DFT results

[HISS] Sr2BaAl (space group P4mm), at the lattice parameters of Sr2CaAl: computed electronic band gap = 0.00 eV
[r2SCAN meta-GGA] La3O2S (space group P-3m1), at the lattice parameters of La3N2S: mean nearest-neighbor separation = 2.700 Å, ⟨d_NN⟩ (O site, 6-fold coordination) = 2.658 Å
[DFT-LDA] CdAl2 (space group Fm-3m): formation energy per atom = 0.20 eV/atom
[HSE06 hybrid DFT] InGeGaTe3 (space group Fmm2): density of electronic states g(E) within roughly 0.4 eV on either side of the Fermi level = 0.287 states/eV per atom
[r²SCAN+D3(BJ)-ATM] RbLiZrF6 (space group P312) (remark: without LO-TO splitting): top zone-centre optical mode = 579 cm^-1
[PET-OMat-S (machine-learned potential)] TiVMo2O6 (space group R3), +2.4% equibiaxial strain in (0001): strain energy per atom = 10.03 meV per atom, average in-plane stress (σ_xx + σ_yy)/2 (tensile > 0) = 5.685 GPa
[SevenNet-0 (machine-learned potential)] SnPbGe3Si3 (space group Pm): volume = 26.0 Å3/atom
[DFT (PBEsol)] KTlCu4Nb2S8 (space group Pm), -1% equibiaxial strain in (100) (remark: without LO-TO splitting): top zone-centre optical mode = 446 cm^-1
[SevenNet-0 (machine-learned potential)] KLiSe (space group P-6m2): volume = 26.5 Å3/atom [expt.: KLiSe (P4/nmm): volume = 24.62 Å³/atom (diffraction)]
[AM05] RhPt2Al2 (space group P-3m1): formation energy per atom = -0.83 eV/atom
[PET-OMat-S (machine-learned potential)] CaEuPdPtGe6 (space group Amm2): formation energy per atom = -0.58 eV/atom
[r2SCAN meta-GGA] ZrTiPt (space group Imma): electron-phonon resistivity at 300 K = 55.9 μΩ-cm
[PET-OMat-S (machine-learned potential)] Cs4TlI3Cl2 (space group P1): bulk modulus B_0 = 9 GPa
[r2SCAN meta-GGA] CoB (space group Pnma), +1.5% equibiaxial strain in (010) (remark: without LO-TO splitting): top zone-centre optical mode = 757 cm^-1
[r2SCAN meta-GGA] NiRh5 (space group P-6m2): density of electronic states g(E) within roughly 0.2 eV on either side of the Fermi level = 1.499 states/eV per atom, DOS spin polarization near E_F = 1.38 %, max. atomic spin moment m_s = 0.979 Bohr magnetons, ħω_p (directional average) = 6.421 eV, in-plane Drude plasma frequency = 6.958 eV, free-carrier plasma energy in the c direction = 5.185 eV
[BLYP] BaLaAg2Zn2 (space group P-3m1): formation energy per atom = -0.42 eV/atom
[r2SCAN meta-GGA] ZrVSn (space group P4/nmm): formation energy per atom = -0.35 eV/atom
[r2SCAN meta-GGA] RbI (space group P63/mmc): shear modulus (VRH average) = 5.05 GPa, Young's modulus E in the Hill approximation = 13.13 GPa, E − E_rocksalt = 21.06 meV per atom, ν_VRH = 0.300, aggregate compressional wave velocity V_P = 2.256 km s⁻¹ [expt.: RbI (Fm-3m): shear modulus = 5.03 GPa, Young's modulus = 13 GPa (polycrystal, 298 K), Poisson's ratio = 0.309 (298.15 K), longitudinal speed of sound = 2.245 km/s (298 K)]
[HSE06 hybrid DFT] BiTiO3 (space group R-3c): computed electronic band gap = 0.00 eV
[r2SCAN meta-GGA] Ga7N3Sb4 (space group R3): lattice parameter along the a axis = 10.04 Å, cell length c = 9.410 Å, density = 6.166 g/cc, mean nearest-neighbor separation = 2.220 Å
[DFT (PBEsol)] Cs5AgI4 (space group I4/mmm): harmonic average of the effective mass of holes over crystal directions = 0.845 m_e, shear modulus (VRH average) = 4.17 GPa, Young's modulus E in the Hill approximation = 10.90 GPa, C11 = 14.89 GPa, C12 = 10.98 GPa
[DFT (PBEsol)] Mg2Pb3S3Se2 (space group R-3m), +1% equibiaxial strain in (10-10): computed E_g (direct) = 0.762 eV
[r2SCAN meta-GGA] Mg2Sb2O7 (space group C2/m): static ε_r = 9.8
[MS2] NaSrAs (space group F-43m): volume = 30.9 Å3/atom [expt.: NaSrAs (P-62m): volume = 27.04 Å³/atom (diffraction)]